Calculated properties

Formula & Space group & Case & Theory & Remark & Result & experiment \\
\hline
In2TeSe & P4mm & - & DFT (r2SCAN) & - & ΔEf -0.45 eV/atom & - \\
La2MgZnN & P4/mmm & - & HISS & without LO-TO splitting & top zone-centre optical mode 512 cm-1 & - \\
Ag2ZnGeSe2S2 & C2 & - & hybrid DFT (HSE06) & - & electron effective mass 0.15 m_0 & - \\
Hf2Ta3MoC6 & P-3m1 & - & SevenNet-l3i5 (machine-learned potential) & - & volume per atom 11.5 Å3/atom & - \\
SnGe2SiSe8 & P-4 & - & DFT (r2SCAN) & - & ε(0) 9.2 & - \\
Ba2MgCdZn2Se6 & C2/m & +1.6% biaxial strain in the (010) plane & DFT (PBEsol) & without LO-TO splitting & top zone-centre optical mode 235 cm-1 & - \\
Ta2CrRh9 & P-3m1 & - & DFT (r2SCAN) & - & volume per atom 14.2 Å3/atom & - \\
NaBaCaAgBr6 & R3 & - & PET-OMat-S (machine-learned potential) & - & volume per atom 34.1 Å3/atom & - \\
Ge5Sn & P3m1 & - & hybrid DFT (HSE06) & - & mean density of states in a window of roughly ±0.2 eV centred on EF 0.011 states/eV per atom & - \\
Cd3SbBr3 & Pm & - & DFT (PBEsol) & - & ΘD (elastic) 108.9 K & - \\
FePt2Ni & P4/mmm & - & HSEsol & - & net magnetization 1.41 Bohr magnetons per atom & - \\
Ca4In & I4/m & - & hybrid DFT (HSE06) & - & volume per atom 37.7 Å3/atom & - \\
BaPtZn & P-6m2 & - & PET-MAD-S 1.6 (machine-learned potential) & - & lowest Γ-point phonon frequency excluding acoustic modes (imaginary reported as negative) 69.48 cm-1 & - \\
SrTiCl6 & R-3m & - & DFT (r2SCAN) & - & ΔEf -2.13 eV/atom & - \\
L12 Mn3Ge & - & -1.2% uniaxial strain along [001] & DFT (LDA) & - & net magnetization 1.70 Bohr magnetons per atom & unstrained Mn3Ge (D0_22, I4/mmm): saturation moment per atom = 0.23 μB (298 K, composition Mn3.4Ge) \\
ordered Ga0.75Al0.25N & I-42m & +2.4% biaxial strain in the (001) plane & PET-MAD-S 1.6 (machine-learned potential) & - & Tr(κL)/3 at 300 K 98.27 W/m-K; lattice thermal conductivity perpendicular to the c axis at 300 K 101.7 W/m-K; c-axis lattice thermal conductivity at 300 K 91.46 W/m-K; average κL at 300 K (isotopically pure) 105.5 W/m-K & - \\
AgCuZnGeTe4 & I-4 & - & MACE-MPA-0 (machine-learned potential) & - & incompressibility 40 GPa & - \\
ordered K2Te0.5Se0.5 & P4/mmm & - & DFT (r2SCAN) & - & calculated direct band gap 2.487 eV & - \\
PdNi3Si4 & Amm2 & -2% biaxial strain in the (100) plane & DFT (r2SCAN) & - & electron-phonon coupling strength λ 0.257; electronic mean free path at T = 300 K 13.16 nm & - \\
PbMg4Te2Se3 & Cm & - & evGW@r²SCAN & - & calculated electronic band gap 3.04 eV & - \\
Hf2Pt2ZnHg & P-1 & - & DFT (PBEsol) & - & volume per atom 17.6 Å3/atom & - \\
Sc2InTe & R3m & - & hybrid DFT (HSE06) & - & volume per atom 25.3 Å3/atom & - \\
Sn3HgPb2S6 & P-31m & - & DFT (PBEsol) & - & volume per atom 24.0 Å3/atom & - \\
Na2SrI4 & C2/m & - & hybrid DFT (HSE06) & - & calculated direct band gap 4.658 eV & - \\
clausthalite (lead monoselenide) & - & -2.4% biaxial strain in the (110) plane & GFN1-xTB (tight binding) & - & volume per atom 25.2 Å3/atom & unstrained PbSe (Fm-3m): volume = 28.67 Å³/atom (298 K, diffraction) \\
BaIrBr6 & R-3m & - & DFT (r2SCAN) & - & ΔEf -1.22 eV/atom & - \\
In6NP2As3 & P3m1 & - & DFT (PBEsol) & - & incompressibility 64 GPa & - \\
NaCaLuH6 & P-6 & at 5 GPa & hybrid DFT (HSE06) & without LO-TO splitting & top zone-centre optical mode 1329 cm-1 & - \\
W2AlRh & Pmm2 & - & PBEsol+DMFT & - & largest paramagnetic-state d-shell local moment at long times 0.052 μB; highest instantaneous on-site magnetic moment of the d electrons 1.245 μB; quasiparticle mass enhancement factor m*/mb 1.026 & - \\
ZnHgSi2O6 & R3 & - & DFT (r2SCAN) & without LO-TO splitting & top zone-centre optical mode 814 cm-1 & - \\
tin ditelluride & P63/mmc & on the lattice of TiTe2 & r²SCAN+rVV10 & - & lowest Γ-point phonon frequency excluding acoustic modes (imaginary reported as negative) 18.32 cm-1 & - \\
LaCu4In & F-43m & +1% biaxial strain in the (001) plane & r²SCAN+D3(BJ) & - & calculated electronic band gap 0.00 eV & - \\